DFT results

NiAs-type MnAs | PBE+U | net spin moment: 2.02 μ_B/atom [experiment: saturation moment per atom = 1.7 μB (NiAs type)]
La5Si3 in I4/mcm | B3LYP | net spin moment: 0.03 μ_B/atom
half-Heusler GdPdBi | optB88-vdW (remark: in its own antiferromagnetic order) | net spin moment: 0.00 μ_B/atom
Heusler Co2VGa | vdW-DF-cx | net spin moment: 0.50 μ_B/atom [experiment: net moment = 0.5 μB/atom (at 2 K, by magnetometry, on a single crystal)]
MnBr2 in P-3m1 | PBE0 (remark: in its own antiferromagnetic order) | net spin moment: 0.00 μ_B/atom
Mn7SiO12 in I4_1/acd | revTPSS (remark: in its own antiferromagnetic order) | net spin moment: 0.00 μ_B/atom
D022 VPt3 in I4/mmm | MS2 | net spin moment: 0.26 μ_B/atom [experiment: saturation moment per atom = 0.025 μB (4.2 K, high-field magnetization to 150 kOe)]
Tb3Fe5O12 garnet | optB88-vdW (remark: 4f moments left out) | net spin moment: 0.25 μ_B/atom [experiment: saturation moment per atom = 0.91 μB (garnet, saturation moment at 0 K)]
spinel Ni3S4 | MS2 | net spin moment: 0.00 μ_B/atom
MnGa4 in Im-3m | SCAN (remark: in its own antiferromagnetic order) | net spin moment: 0.00 μ_B/atom
B2 RuAl | PBE0 | net spin moment: 0.10 μ_B/atom
CsCl-type LuPd in Pm-3m | vdW-DF2 | net spin moment: 0.00 μ_B/atom
Heusler Co2MnSn | PBE0 (remark: in its own antiferromagnetic order) | net spin moment: 0.00 μ_B/atom [experiment: saturation moment per atom = 1.27 μB]
TbMnO3 in Pnma | revPBE+D3 (remark: in its own antiferromagnetic order; 4f moments left out) | net spin moment: 0.00 μ_B/atom
B20 MnSi in P213 | optB86b-vdW | net spin moment: 0.48 μ_B/atom [experiment: saturation moment per atom = 0.2 μB (B20, spontaneous moment per Mn; helimagnetic in zero field)]
alpha-Na2IrO3 | PBE0 | net spin moment: 0.17 μ_B/atom
spinel CdFe2O4 in Fd-3m | r2SCAN+D3 (remark: in its own antiferromagnetic order) | net spin moment: 0.00 μ_B/atom
Heusler Pd2HfGa | PBE+D3 | net spin moment: 0.00 μ_B/atom
CeMoO4Cl in Pc | r2SCANh (remark: in its own antiferromagnetic order) | net spin moment: 0.00 μ_B/atom
α-TiPt | RPBE | net spin moment: 0.00 μ_B/atom
orthorhombic YFeO3 in Pnma | r2SCAN+D3 (remark: in its own antiferromagnetic order) | net spin moment: 0.00 μ_B/atom
cubic perovskite TlMnCl3 | r2SCAN0 (remark: in its own antiferromagnetic order) | net spin moment: 0.00 μ_B/atom
CuSiO3·H2O dioptase | vdW-DF3-opt2 (remark: in its own antiferromagnetic order) | net spin moment: 0.00 μ_B/atom
Cr2GeC MAX phase in P63/mmc | vdW-DF2 (remark: in its own antiferromagnetic order) | net spin moment: 0.00 μ_B/atom